Computed values

[rVV10] C6H8Cl2N2Ni [P2/c], under an applied pressure of 3 GPa (remark: without LO-TO splitting): highest zone-center phonon frequency = 3206 cm⁻¹
[PBEsol] CdSSbSc [R3m] (remark: without LO-TO splitting): highest zone-center phonon frequency = 341 cm⁻¹
[PET-MAD-S 1.6 (machine-learned potential)] lithium silver bismuth selenide (LiAg2BiSe4) [I-4] (remark: without LO-TO splitting): highest zone-center phonon frequency = 343 cm⁻¹
[SevenNet-l3i5 (machine-learned potential)] Sc3RuRh2Ga3 [P-62m] (remark: without LO-TO splitting): highest zone-center phonon frequency = 249 cm⁻¹
[PBEsol] K2ScRuO6 [Fm-3m] (remark: without LO-TO splitting): highest zone-center phonon frequency = 801 cm⁻¹
[LDA] Cs2O8S2Sr [R-3m] (remark: without LO-TO splitting): highest zone-center phonon frequency = 1134 cm⁻¹
[PET-OMat-S (machine-learned potential)] tantalum tungsten nitride (Ta5W3N6) [C2/m] (remark: without LO-TO splitting): highest zone-center phonon frequency = 650 cm⁻¹
[MACE-MPA-0 (machine-learned potential)] EuNiGa6 [P4/mmm] (remark: without LO-TO splitting): highest zone-center phonon frequency = 253 cm⁻¹
[SevenNet-0 (machine-learned potential)] Sc2VAsO8 [Amm2] (remark: without LO-TO splitting): highest zone-center phonon frequency = 897 cm⁻¹
[r2SCAN+D3(BJ)-ATM] Cs2KHS2O8 [C2/m] (remark: without LO-TO splitting): highest zone-center phonon frequency = 1601 cm⁻¹
[SevenNet-l3i5 (machine-learned potential)] Ba2CoCu2O2Se2 [I4/mmm] (remark: without LO-TO splitting): highest zone-center phonon frequency = 306 cm⁻¹
[PET-OMat-S (machine-learned potential)] PtPd2Cu9 [P4/mmm] (remark: without LO-TO splitting): highest zone-center phonon frequency = 231 cm⁻¹
[PET-OMat-S (machine-learned potential)] intermetallic Ni5AuIn9 [P31m] (remark: without LO-TO splitting): highest zone-center phonon frequency = 214 cm⁻¹
[PBEsol] intermetallic Ta3Nb3Pt2 [Pmm2] (remark: without LO-TO splitting): highest zone-center phonon frequency = 266 cm⁻¹
[r2SCAN] AsCsNa2Se4 [I-42m] (remark: without LO-TO splitting): highest zone-center phonon frequency = 290 cm⁻¹
[PBEsol] barium cadmium phosphide (BaCd2P2) [P-3m1] (remark: without LO-TO splitting): highest zone-center phonon frequency = 258 cm⁻¹ [observed: highest zone-centre phonon 262 cm⁻¹ (powder, Raman)]
[PET-OMat-S (machine-learned potential)] LaCu3As2 [P-3m1] (remark: without LO-TO splitting): highest zone-center phonon frequency = 193 cm⁻¹
[r2SCAN+D3(BJ)] C18H10Br2N2O4 [P21/c], under an applied pressure of 0.5 GPa (remark: doubtful: the cell's symmetry or starting geometry may have kept it from a lower structure; without LO-TO splitting): highest zone-center phonon frequency = 3218 cm⁻¹
[SevenNet-l3i5 (machine-learned potential)] intermetallic RhAl3 [P63/mmc] (remark: without LO-TO splitting): highest zone-center phonon frequency = 366 cm⁻¹
[PET-OMat-S (machine-learned potential)] CuIrNiAl [Pmmm] (remark: without LO-TO splitting): highest zone-center phonon frequency = 357 cm⁻¹
[HSE06+D3(BJ)] C2H5Cl [P21/c], under an applied pressure of 1 GPa (remark: without LO-TO splitting): highest zone-center phonon frequency = 3201 cm⁻¹
[SevenNet-l3i5 (machine-learned potential)] Au2AgZn [P4/mmm] (remark: without LO-TO splitting): highest zone-center phonon frequency = 145 cm⁻¹
[PET-OMat-S (machine-learned potential)] intermetallic Mn3VRh4 [Im-3m] (remark: without LO-TO splitting): highest zone-center phonon frequency = 250 cm⁻¹
[PET-MAD-S 1.6 (machine-learned potential)] intermetallic CaRh3Sn2 [P6/mmm] (remark: without LO-TO splitting): highest zone-center phonon frequency = 252 cm⁻¹